Simulation summary

Within r²SCAN, ordered Mg0.75Zn0.25O in Pm-3m, no. 221 (remark: doubtful) is found to have a hole mass (harmonic mean over directions) of 0.943 m_e. Within SevenNet-l3i5 (machine-learned potential), In3PAs2 in Imm2 is found to have a volume of 28.6 Å³ per atom. AlNaPt3 in P6/mmm, no. 191 (+2% uniaxial deformation along [0001], cell otherwise fixed) was studied in GGA-PBE, where its mean distance to the nearest neighbour equals 2.642 Å, its shortest distance from Pt to its first shell of neighbours equals 2.516 Å and its longest distance from Pt to its first shell of neighbours equals 2.516 Å. Within LDA, ordered Sc0.6In0.4N in Immm, no. 71 is found to have a mean electron effective mass of 0.28 electron masses. PdPtSi2Ti2 in Pmn2_1, no. 31 (uniaxial strain ε = -2.4% along [001]) was studied in PET-OMat-S (machine-learned potential), where its volume equals 14.8 Å³ per atom. AlCu2Ni in F-43m, no. 216 was studied in LAK, where its formation energy equals -0.23 eV per atom. Within PW91, CdBe4S5 in R3m is found to have a formation energy of -0.94 eV per atom. InGa2AlP4 in Cm was studied in GGA-PBE, where its formation energy equals -0.40 eV per atom. Within GGA-PBE, NiPt3Pd2Au2 in Fmm2 (+1.5% biaxial strain in the (010) plane) is found to have a density of states within about 0.2 eV of the Fermi level of 1.397 states/eV per atom, a spin polarisation near the Fermi level of -44.96 %, a largest spin moment on one atom of 0.855 μB, an energy relative to the unstrained cell of 6.810 meV/atom and a mean in-plane stress, positive in tension of 4.256 GPa. Within SevenNet-l3i5 (machine-learned potential), BrCo2P in R3m, no. 160 is found to have a volume of 16.2 Å³ per atom. A two-dimensional (2D) nanosheet of CrGe2MoS6 was studied in GGA-PBE (remark: not the ground state), where its mean distance to the nearest neighbour equals 2.316 Å, its height between the outermost atoms equals 3.086 Å, its lattice constant a equals 6.121 Å and its mean distance from the S site to its 3 nearest neighbours equals 2.414 Å. ClGaS2Zn in P2/m, no. 10 was studied in HSE, where its calculated smallest direct gap equals 1.910 eV. Within PBE+D3(BJ), I6PbTi in R3, no. 146 (remark: without LO-TO splitting) is found to have a highest zone-center phonon frequency of 184 cm⁻¹. CN2Sr6Te in P4/mmm, no. 123 was studied in WC (remark: doubtful: the gap is so narrow that the bands may be crossed or inverted), where its calculated smallest direct gap equals 0.107 eV. Within LDA, ordered GeZr0.5Ti0.5O3 in P4/mmm, no. 123 is found to have a mean electron effective mass of 0.26 electron masses. high-pressure rhombohedral ClKO3 was studied in r2SCAN+D4, where its volume equals 15.8 Å³ per atom. Experiment gives ClKO3 (P21/m) a volume of 17.05 Å³/atom (diffraction). Within PBE+D3(BJ), AlAs2Br2Nb in P2/m, no. 10 is found to have a formation energy of -0.34 eV per atom. 24R-carborundum (at p = 8 GPa) was studied in PET-OMat-S+D3(BJ) (machine-learned potential), where its volume equals 9.9 Å³ per atom. In the lab, SiC (24-layer polytype, R3m) at ambient pressure shows a volume of 10.37 Å³/atom (diffraction). Within GGA-PBEsol, Ba2F3Hf2N3 in P-4m2, no. 115 (remark: doubtful) is found to have a hole mass (harmonic mean over directions) of 0.978 m_e. Within GGA-PBEsol, BaSrHf2O6 in P4/mmm (remark: doubtful) is found to have a hole mass (harmonic mean over directions) of 1.213 m_e. Within RPBE, AgYS2 in R-3m (on the lattice of KYS2) is found to have a mean electron effective mass of 0.23 electron masses. cubic AlBiO3 (at p = 10 GPa) was studied in GGA-PBE, where its volume equals 10.4 Å³ per atom. Co2NiSi6 in I4/mmm, no. 139 (+2.4% (001) biaxial strain, out-of-plane dimension fixed) was studied in PET-OMat-S (machine-learned potential) (remark: without LO-TO splitting), where its highest zone-center phonon frequency equals 369 cm⁻¹. Within GGA-PBEsol, Ga3AlP4 in R3m is found to have a lattice constant a of 3.851 Å, a lattice constant c of 37.73 Å, a density of 3.701 g/cm³ and a mean distance to the nearest neighbour of 2.356 Å.